Within SG4, TiNiCuSi₂ [I4̄m2] is found to have a calculated band gap of 0.0 eV.

Within HSE06+D3(BJ), AsSb₃Se₄Te₂ [Pm] is found to have a calculated band gap of 0.3 eV.

Bi₂Sn₃As₆ [R3m] was studied in vdW-DF2, where its calculated band gap equals 0.0 eV.

WRu2Ga [Fm-3m] was studied in LDA, where its calculated band gap equals 0.0 eV.

Within evGW0@r2SCAN, YAgOS [R3̄m] is found to have a calculated band gap of 2.1 eV.

In the lab, In0.5Al0.5P (zincblende random alloy, F-43m) shows a smallest direct gap of 2.6 eV (film, low-temperature optical absorption). Within evGW0@r2SCAN, InAlP₂ [R3m] (+3% (112̄0) biaxial strain) is found to have a calculated band gap of 1.8 eV.

Within HSEsol, Ca₂AgZn [P4/mmm] is found to have a calculated band gap of 0.0 eV.

Fr₂RhF₅ [P4/mmm] (-3% (001) biaxial strain) was studied in HSE06, where its calculated band gap equals 2.4 eV.

wolframite InTaO₄ [P2/c] (-1% (001) biaxial strain) was studied in HSE06, where its calculated band gap equals 5.4 eV.

Within HSE06+D3, Br₃F [Cmc2₁] (at 2 gigapascals) is found to have a calculated band gap of 2.7 eV.

CuC₂N₃ [Cmcm] (+2% (001) biaxial strain, out-of-plane dimension fixed) was studied in B3LYP, where its calculated band gap equals 4.3 eV.

Within LDA, Nb6IrRh [Pm-3] is found to have a calculated band gap of 0.0 eV.

Experiment gives Bi0.5Y0.5VO4 (alloy, I41/amd) a band gap of 2.7 eV (diffuse reflectance onset). Within HSE06, YBiV₂O₈ [I4̄m2] is found to have a calculated band gap of 4.0 eV.

Within HSE03, SbTeCl [C2/m] (on the lattice of SbSeCl) is found to have a calculated band gap of 0.2 eV.

Within HSE06+D3(BJ), Ge2S3Se [P1] is found to have a calculated band gap of 2.6 eV.

Within PBEsol, Ti₂Pt₂NiCuAl₂ [P4̄m2] ([001] axis strained uniaxially by -1%) is found to have a calculated band gap of 0.0 eV.